First-principles data

1. NiIrCl6 (C2), -4.5% uniaxial strain along [100]: PBE+D3(BJ) computed energy gap 0.0 eV
2. Suzuki-type MnNa6Cl8, +3% uniaxial strain along [110]: r2SCAN+rVV10 computed energy gap 3.7 eV
3. Ga (Cmce), +2% uniaxial strain along [010]: PW91 computed energy gap 0.0 eV [observed: unstrained Ga (Cmce): band gap = 0 eV (a metal, no gap)]
4. CuAlSiSe4 (I-4), +1.5% biaxial strain in the (001) plane: LDA computed energy gap 1.8 eV
5. Ba3MgNb2O9 (P-3m1), -3.6% uniaxial strain along [0001]: PBE0@PBE computed energy gap 5.2 eV
6. trirutile-type TiLi2F6: HSE06 computed energy gap 6.7 eV
7. AgSbSeTe (P3m1), +1% biaxial strain in the (0001) plane: HSE06@PBE (remark: doubtful: the step to a band edge, which was taken from another method's bands, may not hold here) computed energy gap 0.5 eV
8. trigonal NiRu (P3m1): PBEsol computed energy gap 0.0 eV
9. trigonal Al2Co (P-3m1), at 4 GPa: r2SCAN+rVV10 computed energy gap 0.0 eV
10. trigonal Al2GaPAs2 (P3m1): GW (G0W0@PBE) computed energy gap 1.8 eV
11. Sr3Hf2NbO9 (P-3m1): PBEsol computed energy gap 0.0 eV
12. tetragonal SiS2 (I-42d): GW (G0W0@PBE) computed energy gap 4.1 eV
13. trigonal ordered In0.5Ga0.5S0.25Se0.75 (P3m1), +2.4% biaxial strain in the (0001) plane, other dimensions held: HSE06@PBE computed energy gap 0.8 eV
14. Pb2TiSnO6 (I4mm): LDA computed energy gap 2.4 eV
15. cubic NiHfSi (F-43m), -0.75% biaxial strain in the (001) plane: PW91 computed energy gap 0.7 eV
16. rhombohedral BiRh2Zr2Sb (R3m): HSE06@PBE computed energy gap 1.2 eV
17. orthorhombic Bi4Mn2CdCa (Pmm2): PBEsol computed energy gap 0.0 eV
18. tetragonal La2MgGeO6 (P4/mmm): r2SCAN computed energy gap 3.5 eV
19. trigonal TiWTa4C6 (P3m1): PBE computed energy gap 0.0 eV
20. orthorhombic ordered Sn0.5Si0.5O2 (Cmmm), +0.8% biaxial strain in the (100) plane: HSE06@PBE computed energy gap 3.5 eV
21. trigonal BiNaSeTe (P3m1): mBJ computed energy gap 1.1 eV
22. monoclinic WZr4HfN6 (Pm): r2SCAN computed energy gap 0.0 eV
23. monoclinic ordered Sn0.5GeSi1.5N4 (C2), -1% biaxial strain in the (001) plane: HSE06@PBE computed energy gap 3.8 eV
24. α-quartz GeO2 (P3221): HSEsol computed energy gap 5.0 eV [observed: band gap = 6.6 eV (hexagonal, quartz type)]